Computed values

Q: What does DD-r2SCANH with spin-orbit coupling give for monoclinic bismuth(III) bromide (space group C2/m, #12)?
A: The theoretical E_gap is 3.15 eV.

Task: estimate the r²SCAN result for hexagonal LuCuIn (space group P-62m, #189).
Answer: theoretical E_gap 0.00 eV

Q: What does HSE give for zircon-type calcium chromate(VI)?
A: The theoretical E_gap is 3.68 eV.

Experimentally, Cu2O (Pn-3m) has a band gap of 2.17 eV (cuprite, single crystal, 1.2 K, optical absorption).
Task: estimate the r2SCAN+rVV10 result for Cu2O (space group Pn-3m).
Answer: theoretical E_gap 0.81 eV

Q: What does HSE06+D3 give for hexagonal NaSnN (space group P6_3mc, #186)?
A: The theoretical E_gap is 2.03 eV.

Q: What does HSE give for monoclinic RbSiHSe (space group P2_1/m, #11)?
A: The theoretical E_gap is 1.48 eV.

Q: What does r²SCAN give for Ni10Pd2Sn3Te2 (space group I4mm)?
A: The theoretical E_gap is 0.00 eV.

Task: estimate the HSE result for monoclinic LiSr2Cu3Se4 (space group P2_1/m, #11).
Answer: theoretical E_gap 1.88 eV

Q: What does DD-r2SCANH with spin-orbit coupling give for rhombohedral MgCd4Cl10 (space group R-3m, #166)?
A: The theoretical E_gap is 6.71 eV.

Q: What does GGA-PBE give for trigonal Zr5Al2C6 (space group P-3m1, #164)?
A: The theoretical E_gap is 0.00 eV.

Task: estimate the r2SCAN+rVV10 result for B2 CaPd.
Answer: theoretical E_gap 0.00 eV

Task: estimate the HSE result for monoclinic MgZn7C4O16 (space group Pm, #6).
Answer: theoretical E_gap 5.15 eV

Q: What does GGA-PBEsol give for monoclinic tricalcium tellurate (space group P2_1/c, #14)?
A: The theoretical E_gap is 3.53 eV.

Task: estimate the r²SCAN result for Eu2SF2 (space group P-3m1).
Answer: theoretical E_gap 0.45 eV

Q: What does HSE give for orthorhombic niobium dioxide bromide (space group Pmn2_1, #31)?
A: The theoretical E_gap is 3.08 eV.

As measured, Sr2V2O7 (P-1) has a band gap of 2.97 eV (powder, UV-visible absorption edge).
Q: What does r²SCAN give for α-distrontium divanadate (space group P-1, #2)?
A: The theoretical E_gap is 3.82 eV.